Computed values

We ran r2SCAN meta-GGA on trigonal KAgBr2 (P-3m1) and found that its D_calc is 4.342 g/cc, its average nearest-neighbor distance ⟨dNN⟩ is 3.013 Å, its a-axis lattice constant is 4.292 Å, its lattice constant c is 7.354 Å and its average distance from the Br site to its 6 nearest neighbors is 3.093 Å.
When B2 WMo (Pm-3m) (+1.5% biaxial strain in the (001) plane) is calculated with GGA-PBE, the D_calc is 14.31 g/cc, the average nearest-neighbor distance ⟨dNN⟩ is 2.763 Å, the shortest W–X distance (X in the first shell) is 2.763 Å, the d_max from W to its first coordination shell is 2.763 Å and the strain perpendicular to the (001) plane is -1.012 %.
We ran GGA-PBEsol on tetragonal HfGeO4 (P4/nbm) and found that its D_calc is 8.554 g/cc, its average nearest-neighbor distance ⟨dNN⟩ is 1.869 Å, its a-axis lattice constant is 5.098 Å, its lattice constant c is 4.708 Å and its average distance from the Hf site to its 6 nearest neighbors is 2.188 Å.
When rhombohedral In2B5P7 (R3m) is calculated with GGA-PBEsol, the D_calc is 4.066 g/cc, the average nearest-neighbor distance ⟨dNN⟩ is 2.042 Å, the a-axis lattice constant is 3.146 Å, the lattice constant c is 71.53 Å and the average distance from the B site to its 4 nearest neighbors is 1.936 Å.
We ran GGA-PBE on orthorhombic BiIn3PAs3 (Amm2) and found that its D_calc is 5.420 g/cc, its average nearest-neighbor distance ⟨dNN⟩ is 2.691 Å, its a-axis lattice constant is 4.417 Å, its lattice parameter b is 8.961 Å, its lattice constant c is 12.53 Å and its average distance from the Bi site to its 4 nearest neighbors is 2.845 Å.
We ran GGA-PBEsol on Be4SeS3 (P-43m) and found that its D_calc is 2.956 g/cc, its average nearest-neighbor distance ⟨dNN⟩ is 2.119 Å, its a-axis lattice constant is 4.914 Å and its average distance from the Be site to its 4 nearest neighbors is 2.128 Å.
When hexagonal In2SeS (P-6m2) (P-6m2 order with 0% unlike pairs) is calculated with PBE+D3(BJ), the D_calc is 5.072 g/cc, the average nearest-neighbor distance ⟨dNN⟩ is 2.598 Å, the a-axis lattice constant is 3.957 Å and the lattice constant c is 32.91 Å.
We ran GGA-PBEsol on Li4ReO4 (I4/m) and found that its D_calc is 5.277 g/cc, its average nearest-neighbor distance ⟨dNN⟩ is 1.892 Å, its a-axis lattice constant is 7.797 Å and its lattice constant c is 2.878 Å.
We ran GGA-PBE on monoclinic WVO4 (P2/c) and found that its D_calc is 7.510 g/cc, its average nearest-neighbor distance ⟨dNN⟩ is 1.945 Å, its a-axis lattice constant is 4.614 Å, its lattice parameter b is 5.670 Å, its lattice constant c is 5.051 Å and its conventional unit-cell parameter β is 90.44 °.
We ran r2SCAN meta-GGA on wurtzite MgO and found that its D_calc is 2.852 g/cc, its a-axis lattice constant is 3.284 Å and its average distance from the Mg site to its 4 nearest neighbors is 1.972 Å. In the lab, MgO (Fm-3m) shows a density of 3.58 g/cm³ (Irtran 5).
We ran GGA-PBE on hexagonal CaLi5 (P6/mmm) and found that its D_calc is 0.850 g/cc, its average nearest-neighbor distance ⟨dNN⟩ is 3.007 Å, its a-axis lattice constant is 5.994 Å, its lattice constant c is 4.695 Å and its average distance from the Li site to its first coordination shell is 2.943 Å.
When Sb (Fm-3m) is calculated with GGA-PBE, the D_calc is 7.372 g/cc, the average nearest-neighbor distance ⟨dNN⟩ is 3.385 Å, the a-axis lattice constant is 4.787 Å and the average distance from the Sb site to its 12 nearest neighbors is 3.385 Å. Measurements on it find a = 4.61 Å (diffraction). Measurements on Sb (alpha (grey), rhombohedral, R-3m) find a density of 6.68 g/cm³ (298 K).
When trigonal Sb3In2 (P-3m1) is calculated with GGA-PBE, the D_calc is 6.418 g/cc, the average nearest-neighbor distance ⟨dNN⟩ is 3.094 Å, the a-axis lattice constant is 4.505 Å, the lattice constant c is 8.757 Å and the average distance from the Sb site to its first coordination shell is 3.500 Å.
When cubic CsLiTa2O6 (Fm-3m) is calculated with GGA-PBEsol, the D_calc is 7.652 g/cc, the average nearest-neighbor distance ⟨dNN⟩ is 2.175 Å, the a-axis lattice constant is 8.036 Å and the average distance from the Cs site to its 12 nearest neighbors is 2.841 Å.
When cubic RbGaO2 (Fd-3m) (-1% biaxial strain in the (001) plane) is calculated with GGA-PBEsol, the D_calc is 4.269 g/cc, the average nearest-neighbor distance ⟨dNN⟩ is 2.216 Å, the shortest Rb–X distance (X in the first shell) is 3.440 Å and the d_max from Rb to its first coordination shell is 3.617 Å.
When tetragonal ZrSiO4 (P4/mmm) is calculated with GGA-PBEsol, the D_calc is 5.361 g/cc, the average nearest-neighbor distance ⟨dNN⟩ is 2.061 Å, the a-axis lattice constant is 3.408 Å, the lattice constant c is 4.890 Å and the average distance from the Si site to its 8 nearest neighbors is 2.043 Å. As measured, ZrSiO4 (phase not stated) has a density of 4.7 g/cm³.
We ran GGA-PBEsol on monoclinic Sc2InN3 (C2/m) and found that its D_calc is 5.888 g/cc, its average nearest-neighbor distance ⟨dNN⟩ is 2.231 Å, its a-axis lattice constant is 5.559 Å, its lattice parameter b is 9.623 Å, its lattice constant c is 5.526 Å and its conventional unit-cell parameter β is 109.7 °.
We ran GGA-PBEsol on AlSc2N3 (Immm) and found that its D_calc is 4.261 g/cc, its average nearest-neighbor distance ⟨dNN⟩ is 2.126 Å, its a-axis lattice constant is 3.061 Å, its lattice parameter b is 4.419 Å, its lattice constant c is 9.157 Å and its average distance from the Al site to its 6 nearest neighbors is 2.131 Å.
When orthorhombic YScInN3 (Imm2) is calculated with GGA-PBEsol, the D_calc is 6.329 g/cc, the average nearest-neighbor distance ⟨dNN⟩ is 2.284 Å, the a-axis lattice constant is 3.309 Å, the lattice parameter b is 4.694 Å, the lattice constant c is 9.822 Å and the average distance from the In site to its 6 nearest neighbors is 2.361 Å.
We ran GGA-PBE on orthorhombic TaHfWC3 (Imm2) and found that its D_calc is 14.18 g/cc, its average nearest-neighbor distance ⟨dNN⟩ is 2.228 Å, its a-axis lattice constant is 3.168 Å, its lattice parameter b is 4.491 Å, its lattice constant c is 9.540 Å and its average distance from the Hf site to its 6 nearest neighbors is 2.262 Å.
When tetragonal PbBi2Te4 (I-4m2) is calculated with GGA-PBE, the D_calc is 7.247 g/cc, the average nearest-neighbor distance ⟨dNN⟩ is 3.145 Å, the a-axis lattice constant is 6.383 Å, the lattice constant c is 12.77 Å and the average distance from the Pb site to its 6 nearest neighbors is 3.216 Å. As measured, PbBi2Te4 (trigonal, R-3m) has a density of 7.93 g/cm³ (X-ray density).
We ran GGA-PBEsol on tetragonal Sc3Y2N5 (I4/mmm) and found that its D_calc is 5.081 g/cc, its average nearest-neighbor distance ⟨dNN⟩ is 2.234 Å, its a-axis lattice constant is 3.292 Å, its lattice constant c is 23.08 Å and its average distance from the Y site to its 6 nearest neighbors is 2.365 Å.
When B2NAs (C2/m) is calculated with r²SCAN+rVV10 (remark: doubtful: the cells may differ in a second way, such as a distortion that only some of them made, so their differences needn't come from the stated change), the D_calc is 4.250 g/cc, the average nearest-neighbor distance ⟨dNN⟩ is 1.629 Å and the average distance from the As site to its 3 nearest neighbors is 2.116 Å.
When cubic YAu2Cd (Fm-3m) is calculated with r2SCAN meta-GGA, the D_calc is 11.88 g/cc, the average nearest-neighbor distance ⟨dNN⟩ is 3.001 Å, the a-axis lattice constant is 6.931 Å and the average distance from the Cd site to its 8 nearest neighbors is 3.001 Å.